- orthorhombic MnO8Sb2Sn (Cmmm, No. 65), neutral native O interstitial (O_i), 24 atoms/cell: HISS (remark: not the ground state) net magnetic moment of the simulation cell (spin only) 10 Bohr magnetons, maximum site-projected spin moment 4.357 Bohr magnetons
- In4GaAl2As7 (R3m), neutral As-on-In antisite (site 2 of 4), 42-atom cell, from the pure elements: r2SCAN formation energy 2.01 eV
- GeSi13 (R3m): MACE-MPA-0 (machine-learned potential) elastic stiffness coefficient c44 42.13 GPa, νH 0.261, estimated Vickers hardness (empirical correlation) 7.289 GPa
- monoclinic S7Sn4Te (Pm, No. 6), Sn-site In (In_Sn) (site 2 of 4), dopant: In, 12.5%: rVV10 (remark: doubtful: the average over energy may be far from the value at the Fermi level itself, and can even change the other way) DOS within ~0.4 eV of EF 0.394 states/eV per atom
- monoclinic BiLaO2Te (P2_1/m, No. 11): SevenNet-0 (machine-learned potential) volume per atom 23.3 Å3/atom
- orthorhombic Ge5Sn3 (Pmm2, No. 25), Sn-site Al (Al_Sn) (site 1 of 3), on 1 of 12 sublattice sites: r2SCAN+D3(BJ) substitutional energy -0.04 eV
- Ba2CN2Br2 (C2/m), Te substituting for Br, 1 in 8: HSE06 lattice parameter a 10.33 Å, cell parameter along the b axis 4.693 Å, lattice parameter c 7.932 Å, mean dopant-site bond length (CN = 14) 3.800 Å, per-atom volume change ΔV/V0 1.585 %
- trigonal Hf2InPd3 (P-3m1, No. 164), In-site Cd (Cd_In), on 1 of 6 sublattice sites: r2SCAN lattice parameter a 4.644 Å, lattice parameter c 11.47 Å, mean dopant-site bond length (CN = 14) 3.050 Å, per-atom volume change ΔV/V0 -0.186 %
- tetragonal GaIn4Ti5 (P4/mmm, No. 123), (101) surface plane, film 11.6 angstroms in thickness: HSE06 DOS within ~0.2 eV of EF 0.571 states/eV per atom
- Pb2SSe, 2D slab: LDA (remark: doubtful) EA 3.33 eV
- tetragonal BrK3O (P4/mbm, No. 127), (101) surface plane, film 10.6 angstroms in thickness: AM05 (remark: doubtful: it includes the strain energy of another functional's geometry) γ_surf 0.33 J/m²
- antiperovskite InNSc3 (Pm-3m, No. 221), In-site Li (Li_In), on 1 of 8 sublattice sites: revTPSS (remark: doubtful: it includes the strain energy of another functional's geometry) substitutional energy 2.32 eV
- rhombohedral double perovskite Ba2BiO6Ta, Bi-site Mo (Mo_Bi), on 1 of 4 sublattice sites: HSE06 calculated widest DOS gap near the Fermi level EF 2.935 eV, calculated highest occupied to lowest unoccupied eigenvalue gap 2.935 eV, net magnetic moment of the simulation cell (spin only) 3 Bohr magnetons, maximum site-projected spin moment 2.454 Bohr magnetons [measured: Ba2BiO6Ta (R-3): band gap 3.2 eV (film, 40 nm, optical absorption)]
- α-N5P3 (C2/c, No. 15), P-site Ge (Ge_P) (site 1 of 2), on 1 of 12 sublattice sites: HSE06 calculated widest DOS gap near the Fermi level EF 4.229 eV, calculated highest occupied to lowest unoccupied eigenvalue gap 0.515 eV, net magnetic moment of the simulation cell (spin only) 1 Bohr magnetons, maximum site-projected spin moment 0.259 Bohr magnetons [measured: N5P3 (amorphous): optical gap 5.1 eV (film, approximate value)]
- monoclinic Mg3S2Se (Cm, No. 8): vdW-DF3-opt2 (remark: doubtful: it includes the strain energy of another functional's geometry) heat of formation -1.47 eV per atom
- K2BaTa3O9 (P-3m1): LDA DOS within ~0.4 eV of EF 0.142 states/eV per atom
- orthorhombic Ga2HfZn2 (Cmcm, No. 63), (001) surface plane, film 7.7 angstroms in thickness: optPBE-vdW (remark: doubtful: it includes the strain energy of another functional's geometry) γ_surf 1.48 J/m²
- ScO (R-3m), (11-20) surface, 13.1 Å film: LDA (remark: doubtful: it includes the strain energy of another functional's geometry) γ_surf 1.39 J/m²
- monoclinic O2V (C2/m, No. 12): MACE-MPA-0 (machine-learned potential) volume per atom 11.0 Å3/atom [measured: O2V (P21/c): volume 9.84 Å³/atom (diffraction)]
- tetragonal Ag2CuS4Ti (I-42m, No. 121): HSE06 (remark: doubtful: the average over energy may be far from the value at the Fermi level itself, and can even change the other way) DOS within ~0.4 eV of EF 0.438 states/eV per atom
- tetragonal In6Ir (P4/mmm, No. 123), In-site Mg (Mg_In) (site 1 of 3), on 1 of 24 sublattice sites: HSE06 substitutional energy -0.38 eV
- tetragonal AcAsOZn (P4/nmm, No. 129), (100) surface plane, film 6.2 angstroms in thickness: mTASK VBM depth below vacuum 3.11 eV
- hP12-B2W (P6_3/mmc, No. 194), W-site Ni (Ni_W), on 1 of 16 sublattice sites: N12 DOS within ~0.4 eV of EF 0.275 states/eV per atom
- monoclinic Hg2MgSe2Te8Zn7 (Cm, No. 8): PET-OMat-S (machine-learned potential) speed of sound (shear waves, polycrystal) 1.783 km/s, Debye temperature derived from elastic moduli 190.8 K